{"compound": "Cu5AuGa2", "space_group": "I4/mmm", "method": "r2SCAN", "remark": "doubtful: the cell and its end members may not have kept one structure", "energy of mixing ΔE_mix (reference states: Cu₃Ga and Au₃Ga, both in space group Pm3̄m) [meV/atom]": 12.57}
{"compound": "KAgO₂ (potassium silver oxide)", "space_group": "C2/m", "method": "r2SCAN", "mean atomic volume [Å³/atom]": 16.3}
{"compound": "BeSnPAs", "space_group": "I2₁2₁2₁", "method": "PBEsol", "remark": "without LO-TO splitting", "highest Γ-point phonon frequency [cm-1]": 565}
{"compound": "Sr₂NF", "space_group": "R3̄m", "method": "r2SCAN", "remark": "doubtful", "direction-averaged hole mass mh (harmonic mean) [m_e]": 3.066}
{"compound": "Ti4Cr4CN3", "space_group": "I4mm", "method": "r2SCAN+rVV10", "density of electronic states g(E) within roughly 0.4 eV on either side of the Fermi level [states/eV per atom]": 0.500, "energy of mixing ΔE_mix (reference states: TiCrN and TiCrC, both in space group P4/nmm) [meV/atom]": -0.641}
{"compound": "Ta-Pd compound TaPd₂", "space_group": "Immm", "system": "uniaxial strain ∥ [001]: -2.25%", "method": "HSE06", "density of electronic states g(E) within roughly 0.2 eV on either side of the Fermi level [states/eV per atom]": 0.458, "mean Fermi speed [10⁵ m/s]": 6.222, "E_strained − E_unstrained [meV/atom]": 6.700, "uniaxial stress (tension positive) [GPa]": -6.230}
{"compound": "Ni-Pt-Rh compound NiPt₂Rh", "space_group": "P4/mmm", "method": "MACE-MPA-0 (machine-learned potential)", "highest Γ-point phonon frequency of the simulation cell [cm-1]": 233.4, "energy of mixing ΔE_mix (reference states: Ni₃Rh and Pt₃Rh, both in space group Pm3̄m) [meV/atom]": -48.51}
{"compound": "Al₂PAsO₈", "space_group": "Cmmm", "method": "HSE06", "cell length a [angstrom]": 5.881, "b [angstrom]": 6.271, "c [angstrom]": 5.489, "density [g/cm3]": 4.722, "average distance from each atom to its closest neighbor [angstrom]": 1.747, "d_min(P–first shell) [angstrom]": 1.687}
{"compound": "K₂TaNbO₆ (potassium tantalum niobium oxide)", "space_group": "Imm2", "system": "+1% isotropic strain within the (010) plane", "method": "PBEsol", "remark": "without LO-TO splitting", "highest Γ-point phonon frequency [cm-1]": 890}
{"compound": "zinc blende CdTe", "space_group": "F4̄3m", "system": "uniaxial strain ∥ [110]: +1.6%", "experimental value": "unstrained CdTe (F-43m): highest zone-centre phonon 141 cm⁻¹ (Raman scattering)", "method": "bond-order (force field)", "remark": "without LO-TO splitting", "highest Γ-point phonon frequency [cm-1]": 184}
{"compound": "CdTl₂SiSe₄", "space_group": "I4̄2m", "system": "with the lattice vectors of MgTl₂SiSe₄", "method": "DD-RSH-CAM+SOC", "calculated electronic band gap [eV]": 1.19}
{"compound": "Hf₄AuGaN₂ (hafnium gold gallium nitride)", "space_group": "P6̄m2", "method": "r2SCAN+SOC", "density of electronic states g(E) within roughly 0.2 eV on either side of the Fermi level [states/eV per atom]": 0.316}
{"compound": "Rb₂TeO₃", "space_group": "P321", "system": "+1.5% isotropic strain within the (0001) plane", "method": "HISS", "calculated minimum direct energy gap [eV]": 5.519, "E_strained − E_unstrained [meV/atom]": 1.802, "⟨σ∥⟩ (tension positive) [GPa]": 0.819}
{"compound": "TaSn3S5Se3", "space_group": "Pm", "system": "on the lattice of VSn3S5Se3", "method": "r2SCAN+rVV10", "remark": "without LO-TO splitting", "highest Γ-point phonon frequency [cm-1]": 343}
{"compound": "BaIrAs₂ (barium iridium arsenide)", "space_group": "R3̄m", "method": "optB88-vdW", "density of electronic states g(E) within roughly 0.2 eV on either side of the Fermi level [states/eV per atom]": 0.525, "mean Fermi speed [10⁵ m/s]": 4.472}
{"compound": "Sn₅SSe₃Te", "space_group": "R3m", "method": "PET-OMAD-S (machine-learned potential)", "remark": "without LO-TO splitting", "highest Γ-point phonon frequency [cm-1]": 194}
{"compound": "CsIrS₂ (cesium iridium sulfide)", "space_group": "R3̄m", "method": "PBEsol", "static dielectric constant": 12.7}
{"compound": "W₄S₃Se₅", "space_group": "P3m1", "system": "+2.4% isotropic strain within the (0001) plane", "method": "PET-OMAD-S+D3(BJ) (machine-learned potential)", "mean atomic volume [Å³/atom]": 18.6}
{"compound": "RbScGeCl₆", "space_group": "P312", "system": "-2.25% isotropic strain within the (101̄0) plane", "method": "HSE06", "mean atomic volume [Å³/atom]": 31.5}
{"compound": "MoSi (molybdenum silicide)", "space_group": "Pm3̄m", "method": "HSEsol", "remark": "without LO-TO splitting", "highest Γ-point phonon frequency [cm-1]": 292}
{"compound": "RhClIBr", "space_group": "C2", "method": "optB88-vdW", "remark": "doubtful", "direction-averaged hole mass mh (harmonic mean) [m_e]": 2.972}
{"compound": "GeSi₃C₄", "space_group": "P4̄m2", "system": "ε = +3% along [001], all other strain components zero", "method": "PBEsol", "static dielectric constant": 10.8}
{"compound": "CaCo₂SiSb", "space_group": "I4mm", "system": "(001) in-plane biaxial strain of +2.4%, no out-of-plane cell relaxation", "method": "HSE06", "lowest optical-branch frequency at the BZ center (negative for an imaginary mode) [cm-1]": 160.3}
{"compound": "CdZn₂S₃ (cadmium zinc sulfide)", "space_group": "Cc", "method": "r2SCAN", "d_min(Zn–first shell) [angstrom]": 2.326, "longest Zn–X distance (X = first-shell neighbor) [angstrom]": 2.357}